Computed values

| Compound | Space group | System | measured | Functional | Result |
|---|---|---|---|---|---|
| antimony(III) selenide | P-3m1 | - | Sb2Se3 (phase not stated): smallest direct gap = 1.17 eV (polycrystal, stoichiometric) | HSE06 | calculated smallest direct band-gap energy E_g,dir 0.43 eV |
| LiPdAg6 | Fm-3m | (331) surface | - | r2SCAN | surface energy σ 1.07 J/m2 |
| LiPo4Te3 | P4/nmm | - | - | r²SCAN, for the best-conducting or the mean polarisation | first plasmon energy E_p (best-conducting or mean polarisation) 4.86 eV |
| AlSBr | P2_13 | - | - | r2SCAN | formation energy -1.25 eV atom⁻¹ |
| KScSi | P4/nmm | (001) surface | - | r2SCAN | E_vac − E_VBM 2.00 eV |
| BiAl2Te3 | P-3m1 | - | - | r²SCAN+D4 | G-modulus 13 GPa; Young modulus 32 GPa |
| mercuric selenide | C2/c | - | HgSe (F-43m): volume = 28.07 Å³/atom (diffraction) | r²SCAN+D4 | atomic volume 27.6 A^3/atom |
| NaSn2N2 | R-3m | - | - | r²SCAN+rVV10 | formation energy -0.10 eV atom⁻¹ |
| AgBi4Cu3O4Se4 | P-42m | - | - | r²SCAN+rVV10 | atomic volume 17.5 A^3/atom |
| RhTaO4 | I4_1md | temperature: 300 | - | Boltzmann equation in r²SCAN | average lattice thermal conductivity at 300 K (r2SCAN) 14.8 W m⁻¹ K⁻¹; lattice thermal conductivity along the least conductive direction at 300 K (BTE, r2SCAN) 14.68 W m⁻¹ K⁻¹; lattice thermal conductivity anisotropy ratio κ_max/κ_min at 300 K (BTE, r2SCAN) 1.02; r2SCAN BTE mode-averaged phonon linewidth normalized by frequency at 300 K 1.04 %; fractional contribution of intermode tunnelling to κ_ph at T = 300 K from the phonon Boltzmann equation in r2SCAN 2.58 % |
| lead(II) perrhenate | P-3 | - | - | r²SCAN, of the electrons alone, at long wavelengths | birefringence magnitude 0.011; refractive index (RI) 1.808 |
| ZrTa2C3 | Immm | - | - | r2SCAN | net magnetic moment μ 0.00 μB per atom |